{"formula": "ThNI", "sg": "R-3m", "xc": "HSE06+D3", "net magnetization [μ_B/atom]": 0.00}
{"formula": "MnCu5Be2", "sg": "P4/mmm", "xc": "r2SCAN meta-GGA", "volume [Å³/atom]": 11.0}
{"formula": "ScMo6S8", "sg": "R-3", "case": "(21-31) facet", "xc": "r2SCAN meta-GGA", "remark": "perhaps lowered by a distortion", "E_surf [J/m^2]": 0.51}
{"formula": "2H-AlGaN2 with a thickness of 20 µm and a doping density of 2.8 × 10¹⁶ cm⁻³", "xc": "PBE bands corrected to HSE06 with PBE electron-phonon scattering, in energy-diffusion and device equations", "voltage at breakdown [V]": 1460, "critical electric field [MV/cm]": 4.11}
{"formula": "As", "sg": "Pm-3m", "xc": "r2SCAN meta-GGA", "volume [Å³/atom]": 19.8, "observed": "As (R-3m): volume = 21.52 Å³/atom (299 K, diffraction)"}
{"formula": "YRu2", "sg": "Fd-3m", "case": "(111) facet", "xc": "DFT (PBE)", "E_surf [J/m^2]": 1.85}
{"formula": "YRh3B2", "sg": "P6/mmm", "xc": "r²SCAN+rVV10", "net magnetization [μ_B/atom]": 0.00}
{"formula": "MgAgAs-type YAuPb", "xc": "r2SCAN meta-GGA", "volume [Å³/atom]": 26.2, "observed": "volume = 25.39 Å³/atom (diffraction)"}
{"formula": "CsAs4O6I", "sg": "P6/mmm", "case": "(10-10) facet", "xc": "band alignment in G0W0 (on r²SCAN's bands)", "quasiparticle ionisation energy (IE) from G_0W_0 [eV]": 7.59, "EA (G0W0) [eV]": 3.11}
{"formula": "ScV2Al20", "sg": "Fd-3m", "case": "interstitial hydrogen atom", "xc": "BEEF-vdW", "binding energy of a single interstitial H atom [eV]": -0.72, "relaxation volume of one H interstitial [Å3]": 4.3, "change in total magnetization of the cell upon insertion of one H atom [μ_B]": 0.00}
{"formula": "YAlO3", "sg": "R-3c", "xc": "G₀W₀@r²SCAN", "smallest vertical quasi-particle gap at the G₀W₀ level with an r²SCAN reference [eV]": 7.74, "lowest direct bandgap relative to the fundamental bandgap (one-shot GW from r2SCAN) [eV]": 0.04}
{"formula": "CaZn2", "sg": "Imma", "xc": "r2SCAN meta-GGA", "density [g/cm^3]": 4.58, "decomposition energy (negative if stable) [meV atom⁻¹]": -36, "E_coh [eV/atom]": 2.00, "density of states at the Fermi level [per eV per atom]": 0.45}